Calculated properties

trigonal In<sub>3</sub>PSb<sub>2</sub> (P3m1, trigonal) by GGA-PBEsol → calculated band gap 0.0 eV
monoclinic ZrHfS<sub>2</sub>Se<sub>2</sub> (C2/m, monoclinic), sheet, 1 layer by HSE06@PBE → ionization potential 6.2 eV
AlInGa2As4 (Pm) by revPBE+D3(BJ) → formation energy -0.2 eV per atom
monoclinic Sn<sub>4</sub>S<sub>3</sub>Se (Pm, monoclinic), sheet, 1 layer by LDA → calculated smallest direct gap 1.053 eV [experimental value: SnS0.75Se0.25 (alloy, orthorhombic, Pnma): smallest direct gap 1.2 eV (film, UV-Vis transmission)]
monoclinic Mo<sub>3</sub>W<sub>2</sub>Ta<sub>2</sub> (C2/m, monoclinic), (1 1 0) face, 8.7 Å film by r²SCAN → work function 4.5 eV
AlBN2 (P3m1), (11-20) surface, 7.1 Å film by r²SCAN → electron affinity 2.2 eV
Pt3TeSe5 (P3m1), Ga substituting for Pt (site 2 of 3), 1 in 12 by r2SCAN+D3(BJ) → density of states within about 0.4 eV of the Fermi level 0.188 states/eV per atom
monoclinic GaInSe<sub>2</sub> (Cm, monoclinic), sheet, 2 layers by vdW-DF2 (remark: doubtful) → ionization potential 5.7 eV
LiBSiO4 (I-4), neutral O interstitial, 35-atom cell, from the pure elements by GGA-PBEsol → formation energy 2.1 eV
Pb4SSeTe2 (Pmm2, #25) by GGA-PBE → volume 32 Å³ per atom
monoclinic Pb<sub>4</sub>Si<sub>4</sub>C<sub>5</sub>Ge<sub>3</sub> (Pm, monoclinic) by optB86b-vdW → density of states within about 0.4 eV of the Fermi level 0.210 states/eV per atom
CoPd (P-6m2), (11-20) surface, 5.3 Å film by GGA-PBEsol → surface energy 2.1 J/m²